## Lu2O2Se (space group I4/mmm)
r²SCAN results
volume per atom: 16.6 Å^3/atom

## TiKrCl3 (space group P63/mmc)
r²SCAN results
magnetic moment: 0.00 μB/atom

## NaEuBO3 (space group P63/m)
r²SCAN results
magnetic moment: 1.17 μB/atom

## Fe2AlO4 spinel (space group Fd-3m)
r²SCAN+U results
maximum spin polarization of the current over all directions: 0.0 %
maximal altermagnetic spin-splitting energy: 0.00 eV
mean altermagnetic band splitting: 0.000 eV
stabilization energy of the best altermagnetic state over the best non-altermagnetic state: -9.7 meV per magnetic atom

## HfOSe (space group P4/nmm), start: r²SCAN
G0W0@r²SCAN results
minimum direct G0W0 band gap (r2SCAN starting point): 1.91 eV
minimum direct gap minus fundamental gap from G0W0 on top of r2SCAN: 0.00 eV

## Sr3Lu2O5Br2 (space group I4/mmm)
GGA-PBE results
volume per atom: 19.7 Å^3/atom

## RbFeTi3O8 (space group Amm2)
r²SCAN results
volume per atom: 14.4 Å^3/atom

## Pt4SbTe3Cl (space group R-3m)
r²SCAN results
volume per atom: 28.0 Å^3/atom

## GaNbBr6 (space group R-3)
r²SCAN+rVV10 results
volume per atom: 29.7 Å^3/atom

## Ti2OsIr5B (space group P4/nmm)
GGA-PBE results
calculated density: 16.68 g/cc
signed distance to the hull of all other phases (positive above): 23 meV/atom
cohesive energy: 7.52 eV atom⁻¹
density of states at the Fermi energy: 0.30 per eV per atom

## EuTaCN (space group R3m)
r²SCAN results
bulk elastic modulus: 196 GPa

## KNiAs (space group P4/nmm)
r²SCAN+rVV10 results
heat of formation: -0.39 eV atom⁻¹

## BaNiS2 (space group I212121)
r²SCAN results
volume per atom: 23.2 Å^3/atom
experiment: BaNiS2 (P4/nmm): volume = 21.82 Å³/atom (diffraction)

## Eu4As2O (space group I4/mmm)
r²SCAN+U, with Eu²⁺ and U = 5 eV results
position of the lowest unoccupied 4f level (r2SCAN+U): 8.9 eV
position of the highest occupied 4f level (r2SCAN+U): -1.2 eV

## Zr2Mn3Co3Ir2 (space group R-3m)
r²SCAN results
heat of formation: -0.44 eV atom⁻¹

## Ba4NAt4Cl (space group I222)
r²SCAN+rVV10 results
computed energy band gap: 1.98 eV

## Yb3O4Cl (space group P4/mmm)
the Hubbard-I limit (on PBEsol, with multiplets scaled to measurement) results
charge transfer energy ΔCT from the occupied bands to the 4f shell: 3.8 eV
valency of the lanthanide ion within Hubbard-I: 3

## W2OsB2 (space group Immm)
r²SCAN results
magnetic moment: 0.00 μB/atom

## Li2CoBr4 (space group Cmmm)
r²SCAN+rVV10 results
maximum local moment m_max: 2.59 μ_B
magnetic polarization J: 0.22 T
magnetic energy difference ΔE = E_other − EFM (lowest-energy other order): 118 meV per magnetic atom

## NaLi2BeAlS4 (space group Cc)
r²SCANh results
computed smallest direct band-gap energy Eg,dir: 5.01 eV
calculated density: 2.12 g/cc
signed distance to the hull of all other phases (positive above): 61 meV/atom

## TaRuGe (space group F-43m)
the learned potential PET-MAD, at its own relaxed structure and not DFT's results
relaxed volume (MLIP only): 17.70 Å^3/atom
formation energy ΔEf predicted by a machine-learned interatomic potential (MLIP) for its own relaxed structure: -0.321 eV atom⁻¹
energy above the convex hull after relaxation with a machine-learned potential alone: 87 meV/atom

## BaSr3Nb2Mo2O12 (space group P-4)
r²SCAN+U results
magnetic moment: 0.00 μB/atom

## Tl2Ag3InTe4 (space group P-3m1)
r²SCAN+rVV10 results
bulk elastic modulus: 34 GPa

## AlB2-type BeB2
GGA-PBE results
heat of formation: 0.12 eV atom⁻¹
experiment: BeB2 (phase not stated): formation enthalpy = -15.5 kcal/mol (298 K)